formula; symmetry; case; functional; remark; result; experiment
LaI₂; -; isolated sheet, ε_biax = +1.6% in plane; PW91; -; "DOS within ~0.2 eV of EF 0.451 states/eV per atom; E_strain 5.746 meV per atom; average in-plane stress (tensile positive) 0.941 N/m"; -
CuAlSe₂; R3̄m, #166; -; PBEsol; -; theoretical minimum vertical band gap 1.737 eV; CuAlSe2 (I-42d): band gap 2.72 eV (298 K, direct)
Zn2GaSi; Fm-3m; at 12 GPa; MACE-MPA-0 (machine-learned potential); -; volume per atom 14.6 Å³/atom; -
La₃AgSnS₇; P6₃, #173; -; r2SCAN; -; enthalpy of formation -1.77 eV/atom; -
tetragonal BaTiO3; P4mm; -3% uniaxial strain along [001]; GW (G₀W₀@LDA); -; theoretical energy gap 3.31 eV; unstrained BaTiO3 (P4mm): band gap 3.15 eV
AlAs; -; biaxial ε∥ = +0.5%, (001) plane; GW (G₀W₀@PBE); -; theoretical energy gap 2.03 eV; unstrained AlAs (F-43m): band gap 2.16 eV (298 K)
EuSrTi2O6; I-42m; +1% biaxial strain in the (100) plane; MACE-MPA-0 (machine-learned potential); -; volume per atom 12.4 Å³/atom; -
La₃Sc; Imm2, #44; under uniaxial strain of +1.2% in the [010] direction; LDA; -; mean Fermi speed 1.872 10⁵ m/s; -
K₂PdBr₄; P4/mmm, #123; -; PBEsol; -; "a-axis length 7.342 Å; c-axis lattice parameter 4.298 Å; ρ 3.614 g/cm³; nearest-neighbor distance averaged over all atoms 2.702 Å"; a = 7.409, c = 4.309 Å (X-ray diffraction), density 3.559 g/cm³
Al2AsSb; Pmm2; -; LDA; -; theoretical energy gap 0.91 eV; -
CuZn2GaS4; I-42m; +2% uniaxial strain along [001], other dimensions held; PBEsol; doubtful; "mean high-frequency relative permittivity 7.337; mean long-wavelength refractive index 2.709"; -
K2NiF4-type La₂CoO₄; -; -; PBE; -; volume per atom 13.4 Å³/atom; La2CoO4 (Cmce): volume 13.50 Å³/atom (diffraction)